Calculated properties

Compound; Space group; System; Method; Remark; Result; expt.
tetragonal GaLaPt2Ti; I-4m2; -; r2SCAN+SOC; -; cell volume per atom 20 Å3/atom; -
RbK3Se2; P-4m2; -; LDA; -; me* 0.29 m0; -
trigonal BiLaO2S; P3m1; -; PBEsol; -; "a-axis lattice constant 3.982 Å; lattice parameter c 6.820 Å; calculated density 7.306 g cm⁻³; nearest-neighbor distance averaged over all atoms 2.496 Å"; -
orthorhombic AcBr2I; Cmcm; -; OFR2; -; direction-averaged hole mass mh (harmonic mean) 0.813 m0; -
rhombohedral HfPSbZr; R3m; -; PBEsol; -; lowest optical-branch frequency at the BZ center (negative for an imaginary mode) 134.5 cm^-1; -
cubic Ni2O4Sn; Fd-3m; fixed Ni2GeO4 cell; r2SCAN; -; "nearest-neighbor distance averaged over all atoms 1.937 Å; average of the 4 shortest interatomic distances from the Sn site 1.920 Å"; -
hexagonal C2PTa3; P63/mmc; -; HSE06; -; cell volume per atom 12 Å3/atom; -
ZrTiNSe; P-6m2; -; PBEsol+DMFT; -; "maximum long-time d-shell magnetic moment in the paramagnetic phase 0.137 Bohr magnetons; maximum equal-time d-shell moment 1.544 Bohr magnetons; quasiparticle mass enhancement 1/Z 1.164"; -
monoclinic lithium metasilicate; Cc; -; PBEsol; -; me* 0.54 m0; -
Y3Ag2In; P4/mmm; -; r2SCAN; -; formation enthalpy -0.4 eV/atom; -
rhombohedral CuF6Pt; R-3; uniaxial [0001] strain of -1%; PBEsol; -; calculated bandgap 0.0 eV; -
tetragonal ordered Hf0.5Zr0.5Zn; P4/mmm; -; HSE06; -; "polycrystalline transverse sound velocity 2.537 km s⁻¹; θD from the mean sound velocity 319.8 K"; -
Ge3Si6C; Cm; -1.5% uniaxial strain along [001]; r2SCAN; -; cell volume per atom 19 Å3/atom; -
BaCu2GeS4; P3121; -; r2SCAN+D3(BJ)-ATM; -; low-frequency dielectric constant 10; -
otavite (cadmium carbonate); R-3c; under 3 GPa; LDA; -; calculated smallest direct gap 3.948 eV; -
MgHgS2; R-3m; at 2 GPa; GLLB-SC; -; calculated smallest direct gap 3.351 eV; -
hexagonal argon; P63/mmc; under 3 GPa; r2SCAN+D3(BJ); -; cell volume per atom 27 Å3/atom; -
tetragonal K5PS; P4/mmm; -; PBEsol; without LO-TO splitting; highest Γ-point phonon frequency 180 cm^-1; -
wurtzite InP; P63mc; -1.5% biaxial strain in the (10-10) plane; GW (G₀W₀@r2SCAN); -; calculated bandgap 1.5 eV; InP (P63mc): band gap 1.42 eV (nanostructure, 300 K, photoluminescence)
chalcopyrite silver gallium telluride; -; +1.5% (110) biaxial strain; PET-OMat-S (machine-learned potential); without LO-TO splitting; highest Γ-point phonon frequency 186 cm^-1; -
Zr2AuZn; P4/mmm; -; r2SCAN; -; "basal-plane ρλ 8.747 10⁻¹⁶ Ω m²; c-axis resistivity scaling figure of merit (ρ0λ) 12.27 10⁻¹⁶ Ω m²"; -
hexagonal PRuY; P-62m; -; PBEsol; -; cell volume per atom 16 Å3/atom; -
SrZn2AgGa; I4mm; -; PET-MAD-S 1.6 (machine-learned potential); -; B0 57 GPa; -
monoclinic LaLuO7Si2; C2; -; r2SCAN; -; me* 0.57 m0; -